First-principles data

Ba2BiTaO6 (R-3), -2% biaxial strain in the (10-10) plane; DFT (PBEsol) (remark: without LO-TO splitting); highest optical phonon frequency at Γ: 771 cm⁻¹
CsI₂ (C2/m), +6.75% shear strain between [010] and [100]; MACE-MPA-0+D3(BJ) (machine-learned potential); total energy per atom referenced to zero strain: 1.480 meV/atom; shear stress τ: 0.136 GPa
FeAu (P4/nmm); r2SCAN meta-GGA; density of states within about 0.2 eV of the Fermi energy: 0.652 states/eV per atom; mean Fermi velocity ⟨vF⟩: 4.656 10⁵ m/s; spin polarisation near the Fermi level: -56.79 %; maximum site-projected spin moment: 3.046 μ_B; vs experimental value: FeAu (P4/mmm): ordered moment = 2.5 μB (film, for Fe)
Li₇O₂I₃ (I4/mmm); LDA (VWN); computed smallest direct gap: 4.216 eV
Ni2AuSn (Fm-3m); HSE06 hybrid DFT; formation energy: -0.1 eV per atom
Ni₂Co₃ (I4/mmm); HSE12; magnetic moment: 1.5 μ_B/atom; vs experimental value: Co0.6Ni0.4 (alloy, Fm-3m): saturation moment per atom = 1.33 μB
Ba2LuPO6 (Fm-3m); DFT (PBEsol); Poisson's ratio from the Hill-averaged bulk and shear moduli: 0.249; speed of sound (longitudinal, polycrystalline): 6.310 km s⁻¹; transverse wave speed cT in a polycrystalline solid: 3.650 km s⁻¹; θD from elastic constants: 520.8 K
In₃NAs₂ (P3m1), +2% biaxial strain in the (10-10) plane; HSE06 hybrid DFT; V/N: 24 Å^3/atom
Sc₂AgF₈ (C2/m); r²SCAN+rVV10; density of states within about 0.4 eV of the Fermi energy: 0.208 states/eV per atom
ZrWGe (P-62m); r2SCAN meta-GGA; mass density: 11.06 g/cm^3; average nearest-neighbour interatomic distance: 2.673 Å; lattice parameter a: 7.141 Å; c-axis length: 3.547 Å; ⟨d⟩ from the Zr site to its 13 NNs: 3.039 Å
Cd₃HgS₂Se₂ (R3m); Stillinger-Weber (force field); V/N: 26 Å^3/atom
LiScIrAs (F-43m); DFT (PBEsol) (remark: without LO-TO splitting); highest optical phonon frequency at Γ: 378 cm⁻¹
In3Te (R-3m); r2SCAN meta-GGA; V/N: 30 Å^3/atom
Pb₃ZnTe₄ (C2/m); DFT (PBEsol); Hill shear modulus: 16.00 GPa; Hill-averaged Young's modulus: 43.13 GPa; Poisson's ratio from the Hill-averaged bulk and shear moduli: 0.348; speed of sound (longitudinal, polycrystalline): 2.896 km s⁻¹; transverse wave speed cT in a polycrystalline solid: 1.400 km s⁻¹; θD from elastic constants: 150.0 K
Ti2Ru3P2 (R3m); HSE06 hybrid DFT (remark: without LO-TO splitting); highest optical phonon frequency at Γ: 346 cm⁻¹
ScMnNiPt (F-43m); MACE-MPA-0 (machine-learned potential); bulk modulus K: 139 GPa
Ti4NbCo (P4/mmm), +4.5% shear strain between [001] and [100]; PBEsol+DMFT; computed band gap: 0.0 eV
MgSc₂HfN₄ (P2/m); PET-OMAD-S (machine-learned potential); softest optical mode frequency at q = 0 (negative if unstable): 136.8 cm⁻¹
Rb₂Ag₂SeTe (P-6m2), -3% biaxial strain in the (10-10) plane; PET-MAD-S 1.6 (machine-learned potential) (remark: without LO-TO splitting); highest optical phonon frequency at Γ: 165 cm⁻¹
SiO₂ (I-4); r2SCAN meta-GGA (remark: without LO-TO splitting); highest optical phonon frequency at Γ: 1191 cm⁻¹; vs experimental value: SiO2 (P42/mnm): highest zone-centre phonon = 966.2 cm⁻¹ (Raman)
Pb4Mg2S3Se3 (C2/m); WC (remark: doubtful); average electron effective mass: 0.21 m_e
LaPtGa (P6₃/mmc); vdW-DF2; formation energy: -1.1 eV per atom
Ta₃Nb₃As₃Sb₂P (C2), at 6 GPa; DFT (PBEsol) (remark: without LO-TO splitting); highest optical phonon frequency at Γ: 382 cm⁻¹
TlInCd₂F₄Cl₂ (I4mm), at 1 GPa; DFT (PBEsol); V/N: 20 Å^3/atom
Nb₃Ni (Pm-3n); HISS (remark: without LO-TO splitting); highest optical phonon frequency at Γ: 332 cm⁻¹
Rh₃Zn₂Sb (P-3m1), +3% uniaxial strain along [11-20]; DFT-LDA; density of states within about 0.2 eV of the Fermi energy: 0.559 states/eV per atom
Tl₂SCl₄IBr (I4mm); r2SCAN meta-GGA (remark: without LO-TO splitting); highest optical phonon frequency at Γ: 325 cm⁻¹
Ba₂Se₃S (P1); MACE-MPA-0 (machine-learned potential); Hill shear modulus: 10.26 GPa; Hill-averaged Young's modulus: 27.72 GPa; Poisson's ratio from the Hill-averaged bulk and shear moduli: 0.351; speed of sound (longitudinal, polycrystalline): 3.150 km s⁻¹; transverse wave speed cT in a polycrystalline solid: 1.510 km s⁻¹; θD from elastic constants: 156.9 K
wurtz-stannite Ag₂CdSiS₄, +3.6% shear strain between [010] and [100]; HSE06 hybrid DFT; computed band gap: 2.2 eV; vs experimental value: unstrained Ag2CdSiS4 (Pmn21): band gap = 2.56 eV (powder, diffuse reflectance)
Na2ZnGeSeS3 (Cm); DFT-LDA; harmonic mean of the directional hole effective masses: 1.003 m_e
KHg2AlS4 (I222), at 1.5 GPa; r2SCAN meta-GGA; lattice parameter a: 6.447 Å; length of lattice vector b: 7.437 Å; c-axis length: 8.219 Å; mass density: 5.018 g/cm^3; average nearest-neighbour interatomic distance: 2.418 Å; d_min(Al–first shell): 2.257 Å
Al₂Ga₂PAsSb₂ (Amm2); DFT-LDA; enthalpy of mixing ΔH_mix from the Amm2 end members Ga₄PAsSb₂ and Al₄PAsSb₂: 4.334 meV/atom; Hill shear modulus: 39.16 GPa; Hill-averaged Young's modulus: 98.25 GPa; ω_max(Γ) of the simulation cell: 386.3 cm⁻¹; Poisson's ratio from the Hill-averaged bulk and shear moduli: 0.254; empirical-model Hv: 5.914 GPa